Computed values

PET-OMat-S (machine-learned potential) gives ZnGeN2 (R-3m) (+2.4% biaxial strain in the (0001) plane) a volume of 10 Å³/atom. Experiment gives unstrained ZnGeN2 (Pna21) a volume of 11.40 Å³/atom (diffraction). LDA predicts that Nb2CN (P4/mmm) has an elastic constant C33 of 742.8 GPa, an elastic constant C44 of 149.5 GPa, a Poisson's ratio (Hill average) of 0.257, a longitudinal speed of sound in a polycrystal of 8.546 km/s, a transverse speed of sound in a polycrystal of 4.887 km/s and an elastic Debye temperature of 736.3 K. PET-OMAD-S (machine-learned potential) gives ordered Na0.5Li0.5NbO3 (R3) a shear modulus (Hill average) of 37.47 GPa, a Young's modulus (Hill average) of 97.22 GPa, a highest zone-centre vibration of the computed cell of 764.6 cm⁻¹, an energy of mixing from LiNbO3 and NaNbO3 in the R-3 structure of 9.637 meV/atom, a Poisson's ratio (Hill average) of 0.297 and a longitudinal speed of sound in a polycrystal of 5.476 km/s. PET-OMat-S (machine-learned potential) predicts that Mo3TiN4 (Pm-3m) has a bulk modulus of 262 GPa.